{"formula": "Al₂CO", "sg": "#166", "case": "+2.25% biaxial strain in the (10-10) plane, other dimensions held", "xc": "GW (G₀W₀@r2SCAN)", "calculated lowest direct bandgap [eV]": 1.855}
{"formula": "Ba₂InO₃Br", "sg": "#129", "case": "+1% biaxial strain in the (001) plane", "xc": "HSE06", "calculated lowest direct bandgap [eV]": 3.708}
{"formula": "KTaN₂", "sg": "#122", "xc": "r2SCAN", "calculated lowest direct bandgap [eV]": 3.060, "experiment": "KTaN2 (Pbca): band gap 2.5 eV (powder, diffuse reflectance)"}
{"formula": "Cd₃Zn₂STe₄", "sg": "#160", "xc": "r2SCAN50+SOC", "calculated lowest direct bandgap [eV]": 3.157}
{"formula": "CuAt", "sg": "#216", "xc": "HISS", "calculated lowest direct bandgap [eV]": 1.791}
{"formula": "InGa₄AlSb₆", "sg": "#156", "case": "-4.5% uniaxial strain along [11-20], other dimensions held", "xc": "HSEsol", "calculated lowest direct bandgap [eV]": 0.361}
{"formula": "Ga₂AlN₃", "sg": "#156", "case": "+3% uniaxial strain along [0001], other dimensions held", "xc": "DD-r2SCANH", "calculated lowest direct bandgap [eV]": 3.773, "experiment": "Ga2AlN3 (alloy, P63mc): band gap 4.09 eV (film, photoluminescence peak)"}
{"formula": "Pb₄CdS₄Se", "sg": "#160", "xc": "DD-RSH-CAM+SOC", "calculated lowest direct bandgap [eV]": 0.461}